Simulation summary

Y3In2Al2GaN8 (Cm), -2.4% uniaxial strain along [100]
functional: PET-OMAD-S (machine-learned potential)
volume: 11.7 Å³/atom

barium tin sulfide (Ba3SnS5) (I4/mcm, No. 140)
functional: PET-OMAD-S+D3(BJ) (machine-learned potential)
volume: 26.3 Å³/atom

hafnium zirconium oxide (HfZrO4) (P-4m2, No. 115)
functional: GGA-PBEsol
volume: 10.9 Å³/atom

Nb6InPb (Pm-3)
functional: PET-OMAD-S (machine-learned potential)
volume: 18.5 Å³/atom

Hf3Nb5N8 (Fmm2), +3% biaxial strain in the (001) plane
functional: MACE-MPA-0 (machine-learned potential)
volume: 11.5 Å³/atom

Ti-Ni-Cu compound Ti2NiCu (P2_1/m, No. 11)
functional: EAM (force field)
volume: 14.5 Å³/atom

B2NSb (P-4m2, No. 115)
functional: PET-OMat-S (machine-learned potential)
remark: doubtful: it relaxed to a cell whose proportions differ from the given one's by over 8%
volume: 11.7 Å³/atom

rock-salt ZrN (Fm-3m)
functional: GGA-PBEsol
volume: 11.8 Å³/atom
expt.: volume = 11.99 Å³/atom (diffraction)

GeTi5C5Sn (Cm)
functional: DFT-LDA
volume: 11.3 Å³/atom

NaAuC2N2 (R-3), +0.5% biaxial strain in the (0001) plane
functional: SevenNet-l3i5 (machine-learned potential)
volume: 18.4 Å³/atom

Li16Sb2N8O (R-3), at 3 GPa
functional: GGA-PBE
volume: 9.5 Å³/atom

BaO6PbSrTi (Pmm2, No. 25)
functional: PET-OMat-S (machine-learned potential)
volume: 14.8 Å³/atom

GeNi3PtSi3 (Pm, No. 6)
functional: r²SCAN
volume: 13.1 Å³/atom

lithium tin carbide (Li2Sn2C3) (R3m, No. 160), at 4 gigapascals
functional: PET-OMat-S (machine-learned potential)
volume: 13.7 Å³/atom

bismuth sulfide (BiS3) (R3m, No. 160)
functional: PET-OMAD-S (machine-learned potential)
volume: 25.0 Å³/atom

hafnium zirconium nitride (HfZrN2) (P4/mmm, No. 123), biaxial ε∥ = -0.8%, (001) plane
functional: GGA-PBEsol
volume: 11.4 Å³/atom

barium iron tantalum oxide (Ba2FeTaO6) (P4/mmm, No. 123)
functional: GGA-PBEsol
remark: not the ground state
volume: 13.1 Å³/atom

Co3GePtS2 (R-3m, No. 166)
functional: GGA-PBEsol
volume: 13.4 Å³/atom

scandium indium nitride (Sc3InN4) (Pm-3m, No. 221)
functional: DFT-LDA
volume: 11.2 Å³/atom

Ti-Ag-Ga compound TiAgGa2 (Fm-3m, No. 225)
functional: PET-OMat-S (machine-learned potential)
volume: 16.8 Å³/atom

platinum nickel arsenide (PtNiAs) (P4/nmm, No. 129)
functional: GGA-PBEsol
volume: 14.0 Å³/atom

LiZn3B (P6/mmm), at 9 GPa
functional: GGA-PBE
volume: 12.5 Å³/atom

FeSe (Cmme), at 4 GPa
functional: rev-vdW-DF2
volume: 16.8 Å³/atom
expt.: FeSe (P4/nmm) at ambient pressure: volume = 19.68 Å³/atom (293 K, diffraction)

Nb2CoAl (F-43m)
functional: PW91
volume: 15.6 Å³/atom